crystal & symmetry & case & functional & result & expt. \\
\hline
LuCaNaF$_{6}$ & P3, no. 143 & - & PBE0 & calculated energy gap 10.4 eV & - \\
PdMnCs$_{2}$Cl$_{6}$ & I4/mmm, no. 139 & - & r2SCAN+U+rVV10 & crystal density 3.95 g/cc; energy relative to competing phases 46 meV/atom & - \\
AlCsS$_{2}$ & P$\bar{4}$3m, no. 215 & - & DD-RSH-CAM with spin-orbit coupling & calculated energy gap 6.0 eV & - \\
ThBeF$_{6}$ & Fm$\bar{3}$m, no. 225 & - & DFT-HSE06 & calculated direct band gap 9.14 eV & - \\
MnCsP & P4/nmm, no. 129 & - & DFT-r2SCAN & highest magnetic moment on any atom 3.79 Bohr magnetons; magnetization 0.00 T; magnitude of the spin polarization at the Fermi level 0.0 %; E(lowest non-FM order) − E(FM) -368 meV per magnetic atom & - \\
Pt$_{3}$Ni$_{4}$Nb$_{2}$Ti & Cm, no. 8 & - & DFT-PBE & crystal density 12.35 g/cc; energy relative to competing phases 40 meV/atom; cohesion energy 6.02 eV atom⁻¹; Fermi-level density of states 0.55 per eV per atom & - \\
ordered Rb$_{0.5}$K$_{0.5}$FeO$_{2}$ & F$\bar{4}$3m, no. 216 & - & DFT-r2SCAN & volume 19 Å³/atom & - \\
CuBa & P6$_{3}$/mmc, no. 194 & - & r2SCAN+rVV10 & crystal density 4.79 g/cc; energy relative to competing phases -14 meV/atom; cohesion energy 3.20 eV atom⁻¹; Fermi-level density of states 0.51 per eV per atom & - \\
potassium sulfide (K$_{2}$S) & Fm$\bar{3}$m, no. 225 & - & AFQMC on cohesion (against r2SCAN+rVV10) & change in cohesive energy on going from DFT to auxiliary-field QMC -0.07 eV atom⁻¹ & - \\
BeNa$_{2}$GeO$_{4}$ & I$\bar{4}$, no. 82 & - & DFT-PBE & formation energy per atom -2.0 eV atom⁻¹ & - \\
Fe$_{3}$Cr$_{2}$Ge$_{2}$ & R3m, no. 160 & - & DFT-PBE & net spin moment 0.3 Bohr magnetons per atom & - \\
Cr$_{3}$Li$_{5}$O$_{8}$ & P1, no. 1 & - & DFT-HSE06 & Heyd–Scuseria–Ernzerhof (HSE06) energy gap E$_{g}$ 1.83 eV & - \\
YKSe$_{2}$ & Fd$\bar{3}$m, no. 227 & - & DFT-r2SCAN & crystal density 4.14 g/cc; energy relative to competing phases 32 meV/atom; cohesion energy 4.53 eV atom⁻¹ & - \\
Al$_{2}$Co$_{4}$O$_{9}$ & P$\bar{3}$c1, no. 165 & - & r2SCAN+U & formation energy per atom -1.9 eV atom⁻¹ & - \\
Na$_{3}$Nb$_{3}$O$_{12}$B$_{2}$ & Cm, no. 8 & - & DFT-r2SCAN & net spin moment 0.0 Bohr magnetons per atom & - \\
ordered Cs$_{0.5}$Rb$_{0.5}$PdCl$_{3}$ & Fm$\bar{3}$m, no. 225 & - & DFT-r2SCAN & crystal density 4.33 g/cc; energy relative to competing phases 7 meV/atom; cohesion energy 3.08 eV atom⁻¹; Fermi-level density of states 0.26 per eV per atom & - \\
low-temperature monoclinic barium bismuthate & P2$_{1}$/c, no. 14 & - & DFT-r2SCAN & volume 17 Å³/atom & volume 16.36 Å³/atom (diffraction) \\
Ni$_{8}$H & P$\bar{3}$m1, no. 164 & double counting: fixed, kelvin: 600 & PBEsol+DMFT at 600 K with a fixed double counting, paramagnetic & DMFT bandgap E$_{g}$ in the PM phase 0.0 eV; mass renormalisation factor within DMFT 2.0; DMFT electronic specific heat coefficient per formula unit 159.6 mJ/(mol K²); largest screened local moment along one axis from paramagnetic DMFT 0.3 Bohr magnetons; largest instantaneous local magnetic moment along one axis from DMFT 1.05 Bohr magnetons & - \\
Ga$_{2}$Zr$_{2}$KTe$_{2}$ & I4/mmm, no. 139 & - & DFT-r2SCAN & formation energy per atom -0.8 eV atom⁻¹ & - \\
V$_{2}$LiF$_{6}$ & R3, no. 146 & - & r2SCAN+U & calculated direct band gap 0.29 eV & - \\
ZrFe$_{3}$Ba$_{4}$O$_{12}$ & Im$\bar{3}$, no. 204 & - & DFT-PBE & highest magnetic moment on any atom 2.83 Bohr magnetons; magnetization 0.52 T; E(lowest non-FM order) − E(FM) 27 meV per magnetic atom & - \\
lithium metasilicate (Li$_{2}$SiO$_{3}$) & Cc, no. 9 & - & DFT-r2SCAN & formation energy per atom -2.7 eV atom⁻¹ & Li2SiO3 (Cmc21): formation enthalpy -1648.1 kJ/mol (298 K) \\
Ac2MgS4 & I-42d & - & DFT-r2SCAN & formation energy per atom -2.2 eV atom⁻¹ & - \\
Be$_{3}$EuO$_{4}$ & P$\bar{6}$2c, no. 190 & - & DFT-r2SCAN & formation energy per atom -3.0 eV atom⁻¹ & - \\